Computed values

compound	space group	system	theory	result	measured
SnGeSi2O8	Pmmm	+0.8% uniaxial strain along [010]	GGA-PBEsol	a 2.860 Å; cell length b 6.314 Å; c 6.281 Å; ρ 5.497 g cm⁻³; mean NN distance 1.844 Å; minimum first-shell coordination distance d_min of O 1.807 Å	-
Cs4Au6S5	P31m	-0.5% uniaxial strain along [11-20]	GGA-PBEsol	a 10.22 Å; c 5.330 Å; ρ 6.482 g cm⁻³; mean NN distance 2.620 Å; minimum first-shell coordination distance d_min of Cs 3.482 Å; distance from Cs to its farthest first-shell neighbor 4.438 Å	unstrained Cs4Au6S5 (P31m): a = 10.243 Å (single crystal, single-crystal X-ray diffraction)
Ti4CN3	Cmmm	+0.8% uniaxial strain along [001]	GGA-PBE	a 6.026 Å; cell length b 8.536 Å; c 3.041 Å; ρ 5.213 g cm⁻³; mean NN distance 2.127 Å; minimum first-shell coordination distance d_min of C 2.113 Å	-
SnSiGe8C2	Cm	+1.6% biaxial strain in the (010) plane	GGA-PBEsol	a 20.20 Å; cell length b 3.762 Å; c 6.685 Å; ρ 5.206 g cm⁻³; mean NN distance 2.223 Å; minimum first-shell coordination distance d_min of Si 1.902 Å	-
Mo3CrN4	P-3m1	-	GGA-PBEsol	a 2.800 Å; c 10.99 Å; ρ 8.811 g cm⁻³; mean NN distance 2.106 Å	-
MoVTe4	P-6m2	-	rev-vdW-DF2	a 3.559 Å; c 13.78 Å; ρ 7.223 g cm⁻³; mean NN distance 2.716 Å	-
Hf2TiMoC4	C2/m	-1% uniaxial strain along [010]	r²SCAN	a 10.55 Å; cell length b 3.138 Å; c 5.500 Å; ρ 10.17 g cm⁻³; mean NN distance 2.213 Å; minimum first-shell coordination distance d_min of Ti 2.195 Å	-
Ni5Au2	C2/m	-1% biaxial strain in the (001) plane	GGA-PBE	a 8.294 Å; cell length b 3.624 Å; c 6.040 Å; ρ 12.71 g cm⁻³; mean NN distance 2.571 Å; minimum first-shell coordination distance d_min of Ni 2.540 Å	-
TmFe6Ga6	Immm	-	GGA-PBE	a 5.017 Å; cell length b 8.478 Å; c 8.638 Å	-
AlB7P8	P-6m2	at 2 GPa	PBE+D3(BJ)	a 6.572 Å; c 6.506 Å; ρ 2.392 g cm⁻³; mean NN distance 1.877 Å; minimum first-shell coordination distance d_min of Al 2.101 Å; distance from Al to its farthest first-shell neighbor 2.101 Å	-
Sn5GeSi4	R3m	+2% biaxial strain in the (11-20) plane	GGA-PBEsol	a 4.261 Å; c 53.83 Å; ρ 4.668 g cm⁻³; mean NN distance 2.571 Å; minimum first-shell coordination distance d_min of Ge 2.443 Å; distance from Ge to its farthest first-shell neighbor 2.557 Å	-
CaNd3Mn4O12	Pm	-	PBE+U	a 5.468 Å; cell length b 7.741 Å; c 5.625 Å; interaxial angle β in the conventional cell 90.40 deg	-
LuAuSn	P63mc	at 6 GPa	GGA-PBEsol	a 4.536 Å; c 7.009 Å; ρ 13.05 g cm⁻³; mean NN distance 2.770 Å; minimum first-shell coordination distance d_min of Sn 2.707 Å; distance from Sn to its farthest first-shell neighbor 3.250 Å	-
PZT 50/50	Pmm2	-	GGA-PBE	a 4.024 Å; cell length b 7.968 Å; c 4.490 Å; ρ 7.492 g cm⁻³; mean NN distance 2.039 Å	-
Ni2Pt2GeSi3	Pm	-	GGA-PBE	a 5.443 Å; cell length b 3.541 Å; c 5.928 Å; ρ 9.657 g cm⁻³; mean NN distance 2.379 Å; interaxial angle β in the conventional cell 90.21 deg	-
Sc3InN4	C2/m	at 1.5 GPa	GGA-PBE	a 10.65 Å; cell length b 3.231 Å; c 5.577 Å; ρ 5.368 g cm⁻³; mean NN distance 2.238 Å; minimum first-shell coordination distance d_min of Sc 2.216 Å	-
PbIrPAs	P3m1	-	r²SCAN	a 3.731 Å; c 8.323 Å; ρ 8.364 g cm⁻³; mean NN distance 2.418 Å; minimum first-shell coordination distance d_min of P 2.244 Å; distance from P to its farthest first-shell neighbor 2.244 Å	-
SnMoS2Se2	P-6m2	+1% biaxial strain in the (0001) plane	rev-vdW-DF2	a 3.495 Å; c 12.29 Å; ρ 5.577 g cm⁻³; mean NN distance 2.591 Å; minimum first-shell coordination distance d_min of Sn 2.598 Å; distance from Sn to its farthest first-shell neighbor 2.598 Å	-
HfTaNb2C4	P-6m2	-	GGA-PBE	a 3.742 Å; c 8.955 Å; ρ 9.070 g cm⁻³; mean NN distance 2.161 Å; minimum first-shell coordination distance d_min of Ta 2.161 Å; distance from Ta to its farthest first-shell neighbor 2.212 Å	-
AuCu2	I4/mmm	-0.5% uniaxial strain along [110]	GGA-PBEsol	a 3.035 Å; c 8.633 Å; ρ 13.53 g cm⁻³; mean NN distance 2.529 Å; minimum first-shell coordination distance d_min of Cu 2.475 Å; distance from Cu to its farthest first-shell neighbor 3.077 Å	-
Sn2Ge3SiN8	C2/m	+0.8% uniaxial strain along [100]	GGA-PBEsol	a 10.38 Å; cell length b 5.986 Å; c 5.958 Å; ρ 6.539 g cm⁻³; mean NN distance 1.950 Å; minimum first-shell coordination distance d_min of Si 1.943 Å	-
Ga2BAl3N6	P31m	-2% biaxial strain in the (0001) plane	GGA-PBEsol	a 5.171 Å; c 4.947 Å; ρ 4.569 g cm⁻³; mean NN distance 1.753 Å; minimum first-shell coordination distance d_min of Ga 1.933 Å; distance from Ga to its farthest first-shell neighbor 1.949 Å	-
SnSi2CGe2	Imm2	+1.6% uniaxial strain along [010]	LDA	a 3.767 Å; cell length b 11.31 Å; c 5.285 Å; ρ 4.901 g cm⁻³; mean NN distance 2.106 Å; minimum first-shell coordination distance d_min of C 1.882 Å	-
TlGaPAs	Pmm2	-0.75% biaxial strain in the (001) plane	GGA-PBEsol	a 4.050 Å; cell length b 4.092 Å; c 5.929 Å; ρ 6.422 g cm⁻³; mean NN distance 2.459 Å; minimum first-shell coordination distance d_min of Tl 2.582 Å	-
CaHgOS	P63mc	+1.6% biaxial strain in the (0001) plane	r²SCAN	a 3.913 Å; c 12.19 Å; ρ 5.934 g cm⁻³; mean NN distance 2.316 Å; minimum first-shell coordination distance d_min of S 2.598 Å; distance from S to its farthest first-shell neighbor 2.598 Å	-
MnFe2Co	Pmmm	-0.75% uniaxial strain along [100]	GGA-PBE	a 2.794 Å; cell length b 4.026 Å; c 4.037 Å; ρ 8.246 g cm⁻³; mean NN distance 2.450 Å; minimum first-shell coordination distance d_min of Mn 2.450 Å	-
HfSeTe	P3m1	-	PBE+D3(BJ)	a 3.792 Å; c 6.374 Å; ρ 8.054 g cm⁻³; mean NN distance 2.733 Å	-
Sr3HfNb2O9	Cmmm	at 2 GPa	LDA	a 5.660 Å; cell length b 16.97 Å; c 3.999 Å; ρ 6.668 g cm⁻³; mean NN distance 2.156 Å; average distance from the Nb site to its 6 nearest neighbors 1.991 Å	-
Li6NbAsO8	P2	+2% uniaxial strain along [010]	GGA-PBEsol	a 4.972 Å; cell length b 6.056 Å; c 5.043 Å; ρ 3.892 g cm⁻³; mean NN distance 1.932 Å; minimum first-shell coordination distance d_min of Li 1.976 Å	-
NaLiTaNbO6	C2	+1% biaxial strain in the (100) plane	GGA-PBE	a 5.157 Å; cell length b 9.841 Å; c 5.427 Å; ρ 4.888 g cm⁻³; mean NN distance 2.006 Å; minimum first-shell coordination distance d_min of Na 2.345 Å	-
α-tin	-	-	GGA-PBEsol	a 6.537 Å; ρ 5.646 g cm⁻³; mean NN distance 2.831 Å	a = 6.46 Å (gray tin, diamond, 298 K), density = 5770 kg/m³ (grey, 298 K)
CdZnAl4O8	F-43m	-	GGA-PBE	a 8.337 Å; ρ 4.742 g cm⁻³; mean NN distance 1.958 Å; minimum first-shell coordination distance d_min of O 1.925 Å; distance from O to its farthest first-shell neighbor 2.097 Å	-